DFT results

With DFT (PBE), we obtain for Li₂CdSiO₄ (C222₁) (+1.5% uniaxial strain along [001]) a theoretical bandgap energy of 2.89 eV.

Calculations on ordered Si₀.₅Ge₀.₅ (P2₁/m) (+2% biaxial strain in the (001) plane, other dimensions held) with DFT (PBEsol) yield a theoretical bandgap energy of 0.34 eV. Experiment gives Si0.5Ge0.5 (alloy, amorphous) an optical gap of 1.43 eV (film, hydrogenated a-Si,Ge:H, about 50 at.% Ge, magnetron sputtered, Tauc plot).

With DFT-LDA, we obtain for PdPt (P4/mmm) (on the lattice of PdNi) a theoretical bandgap energy of 0.00 eV.

Calculations on zirconium(IV) silicate (P2₁2₁2) with DFT (PBEsol) yield a theoretical bandgap energy of 3.06 eV. Experiment gives ZrSiO4 (I41/amd) a band gap of 7.1 eV (estimate from synchrotron-excited luminescence spectra).

Calculations on TiPtSn (F4̄3m) (on the lattice of TiPtGe) with rSCAN yield a theoretical bandgap energy of 1.07 eV.

Calculations on Pb₂ZrSnO₆ (I4/m) (at 16 GPa) with DFT (PBEsol) yield a theoretical bandgap energy of 2.15 eV.

Calculations on Ti₂NBr (P6̄m2) (-1% biaxial strain in the (0001) plane) with DFT (PBEsol) yield a theoretical bandgap energy of 0.00 eV.

With DFT (PBE), we obtain for SnSi₅ (I4̄m2) (-3.6% uniaxial strain along [100]) a theoretical bandgap energy of 0.00 eV.